DFT results

As₃Ga₂In₂P in P3m1, No. 156 (at 2 GPa) was studied in PBEsol (remark: without LO-TO splitting), where its highest optical phonon frequency at Γ equals 331 1/cm. 1T-vanadium(IV) sulfide in P3̄m1, No. 164 was studied in LDA (remark: without LO-TO splitting), where its highest optical phonon frequency at Γ equals 448 1/cm. Experiment gives it a highest zone-centre phonon of 390 cm⁻¹ (powder, 5 K, far-infrared absorption in a CsI pellet). AgAuNi₈ in P2/m, No. 10 was studied in EAM (force field) (remark: without LO-TO splitting), where its highest optical phonon frequency at Γ equals 289 1/cm. Within PBEsol, CNNbTi in I4̄m2, No. 119 (remark: without LO-TO splitting) is found to have a highest optical phonon frequency at Γ of 639 1/cm. Ge₂Pd₂Y in I4/mmm, No. 139 was studied in HSE06 (remark: without LO-TO splitting), where its highest optical phonon frequency at Γ equals 264 1/cm. Fe₅Ni in P4/mmm, No. 123 (+1.5% uniaxial strain along [001]) was studied in r2SCAN (remark: not the ground state; without LO-TO splitting), where its highest optical phonon frequency at Γ equals 281 1/cm. Within HSE06, AgMg₂Sc₃ in P4/mmm, No. 123 (remark: without LO-TO splitting) is found to have a highest optical phonon frequency at Γ of 263 1/cm. Within r2SCAN, CaGeN in P4/nmm, No. 129 (+1% uniaxial strain along [001]) (remark: without LO-TO splitting) is found to have a highest optical phonon frequency at Γ of 733 1/cm.